ScTi2Pb (Cmcm); r²SCAN; B0 89 GPa
BaV2O6 (Pbcn, orthorhombic); r²SCAN; B0 81 GPa; vs expt.: BaV2O6 (C222): bulk modulus = 50 GPa (powder X-ray diffraction in a diamond anvil cell below 4 GPa)
CaSb4Te7 (P-3m1, trigonal); r²SCAN+rVV10; B0 32 GPa
RbSrNb2O6 (P4/mmm, tetragonal); r²SCAN; B0 192 GPa
BaLuCuFeO5 (P4mm, tetragonal); r²SCAN; B0 123 GPa
Hf2WSi2 (P4/mbm, tetragonal); r²SCAN; B0 191 GPa
ZnTi2VN2 (P6_3/mmc, hexagonal); GGA-PBEsol; B0 180 GPa
Ti3CBi (Cmcm, orthorhombic); r²SCAN; B0 120 GPa
MgZrI6 (P-31c); r²SCAN+rVV10; B0 14 GPa
Rb2CdSnO4 (I-4); r²SCAN; B0 45 GPa
CaAg2Au4 (I4/mmm, tetragonal); r²SCAN; B0 102 GPa
LaAgIn5 (P4/mmm, tetragonal); r²SCAN+rVV10; B0 60 GPa
rhombohedral FeF3 (R-3c); r²SCAN+U; B0 25 GPa; vs expt.: bulk modulus = 12 GPa (powder, high-pressure energy-dispersive X-ray diffraction)
Mg3In2Se6 (R3, rhombohedral); r²SCAN+rVV10; B0 35 GPa
MnPdTeO6 (P-31c, trigonal); r²SCAN+U; B0 130 GPa
Li2PbGeS4 (I-42m, tetragonal); r²SCAN+rVV10; B0 48 GPa
Ca3WO6 (P21/c); r²SCAN; B0 132 GPa
SiTe (R3m, rhombohedral); r²SCAN+rVV10; B0 43 GPa
CaGeTe2 (Pm, monoclinic); r²SCAN; B0 33 GPa
Tl3ScSe3 (P21/m); r²SCAN+rVV10; B0 25 GPa
LaVN3 (C2/m, monoclinic); r²SCAN; B0 119 GPa
Ba7SiN6 (Pbcn, orthorhombic); r²SCAN; B0 56 GPa
CuCdAlS3 (Cm, monoclinic); r²SCAN+rVV10; B0 79 GPa
Ca4MnTiO8 (P-1, triclinic); r²SCAN+U; B0 147 GPa